Within WC, chalcopyrite CuGaSe2 (I-42d) is found to have a mean atomic volume of 22 A^3/atom. Experimentally, it has a volume of 21.76 Å³/atom (293 K, diffraction).
Within DFT-PBEsol, trigonal InGa5Bi6 (P3m1, no. 156) (remark: without LO-TO splitting) is found to have a highest phonon wavenumber at q = 0 (without LO–TO splitting) of 175 cm-1.
trigonal TaCrSiC3 (P3m1, no. 156) was studied in r2SCAN+SOC, where its magnetic moment per atom equals 0.4 μ_B/atom.
monoclinic CuHg2AlSeS3 (Cm, no. 8) was studied in DFT-r2SCAN, where its theoretical energy band gap equals 0.5 eV.